According to PBEsol, Ag2 O4 S1 in #70 (at the lattice parameters of Na<sub>2</sub>SO<sub>4</sub>) has a calculated smallest direct gap of 1.225 eV.
At the PET-OMat-S (machine-learned potential) level, Co2 Rh1 Ta1 in #123 shows an elastic constant C44 of 178.7 GPa.
According to PET-OMat-S+D3(BJ) (machine-learned potential), Ga4TeSe2S in P3m1 (remark: without LO-TO splitting) has a highest zone-center phonon of 307 cm-1.
At the PBE level, Mg3 O4 Zn1 in #44 shows a static dielectric constant of 9.9.
At the PBE level, SiSe2 in C2 (+1% biaxial strain in the (001) plane) shows a calculated band gap of 1.33 eV. Experiment gives unstrained SiSe2 (phase not stated) a band gap of 2.4 eV.
According to PBEsol, Hf2ZrSiO8 in Amm2 has a density of 7.832 g/cm³, a mean distance to the nearest neighbour of 1.906 Å, a lattice constant a of 3.640 Å, a lattice constant b of 6.571 Å, a lattice constant c of 10.71 Å and a mean distance from the Si site to its 4 nearest neighbours of 1.820 Å.
At the PBEsol level, a sheet of HfZrSe6 (+3% biaxial strain in its plane) (remark: doubtful) shows an ionization potential of 5.40 eV.
According to PBEsol, Ca3Au8 in Im-3m has a formation energy of -0.50 eV/atom.
At the PBE level, Cd5 S2 Se4 Zn1 in #156 shows a hole mass (harmonic mean over directions) of 0.270 m_e.
At the r2SCAN level, O6 Sc1 Y3 in #36 shows a volume of 13.5 Å³/atom.
According to r2SCAN, VCrB7C in Pm (+2.25% biaxial strain in the (001) plane, other dimensions held) has a density of states within about 0.2 eV of the Fermi level of 0.132 states/eV per atom.
According to SevenNet-0 (machine-learned potential), Fe3 Ni1 Pd1 Pt1 in #38 has a lowest optical phonon at the zone centre (negative if imaginary) of -63.72 cm⁻¹.
At the r2SCAN level, Al1 Sb1 in #59 (ε<sub>biax</sub> = +1.6% in the (100) plane, all other strains zero) (remark: doubtful; without LO-TO splitting) shows a highest zone-center phonon of 178 cm-1. In experiments on unstrained Al1 Sb1 (F-43m), the highest zone-centre phonon is 319 cm⁻¹ (infrared reststrahlen reflectivity).
According to PBE, Hf3ZrO8 in Amm2 (+1.5% biaxial strain in the (001) plane, other dimensions held) has a mean in-plane stress, positive in tension of 8.191 GPa.
According to PBE, Y2InGaN4 in R3m (remark: doubtful: it includes the strain energy of another functional's geometry) has a formation energy of -0.70 eV/atom.
According to r2SCAN, Hf1 O10 Zr4 in #87 (remark: without LO-TO splitting) has a highest zone-center phonon of 668 cm-1.
At the MACE-MPA-0 (machine-learned potential) level, Al2 O6 Pb1 Zr1 in #123 shows an elastic constant C44 of 125.1 GPa, a Poisson's ratio (Hill average) of 0.233, a longitudinal speed of sound in a polycrystal of 6.725 km/s, a transverse speed of sound in a polycrystal of 3.969 km/s and an elastic Debye temperature of 596.9 K.
According to PET-OMat-S (machine-learned potential), Al1 Mn2 Sb1 in #4 (-1.6% equibiaxial strain in (100)) has a volume of 15.3 Å³/atom.
At the PBE level, Si2 Ti1 Zr1 in #25 shows a density of states within about 0.2 eV of the Fermi level of 0.531 states/eV per atom and a mean Fermi velocity of 4.241 10⁵ m/s.
At the PET-OMAD-S+D3(BJ) (machine-learned potential) level, Pb1 Sb2 Sn1 in #160 shows an elastic constant C11 of 45.29 GPa, an elastic constant C12 of 19.52 GPa, an elastic constant C13 of 16.49 GPa, an elastic constant C33 of 53.31 GPa and an elastic constant C44 of -16.31 GPa.
At the LDA level, Bi1 Sb1 Te3 in #11 (+1% equibiaxial strain in (001)) shows an energy relative to the unstrained cell of 1.281 meV/atom and a mean in-plane stress, positive in tension of 0.626 GPa.
According to PBEsol, B2 PdCu in Pm-3m has a lattice constant a of 2.969 Å, a density of 10.79 g/cm³ and a mean distance to the nearest neighbour of 2.571 Å. Measurements on it find a = 2.99 Å (CsCl type).
At the AM05 level, h-ScN in P63/mmc (-2% uniaxial strain along [0001]) (remark: doubtful: it includes the strain energy of another functional's geometry) shows an energy relative to the unstrained cell of 7.319 meV/atom.
At the PET-OMat-S (machine-learned potential) level, Ge1 O3 Sn1 in #38 (at a pressure of 5 GPa) (remark: without LO-TO splitting) shows a highest zone-center phonon of 714 cm-1.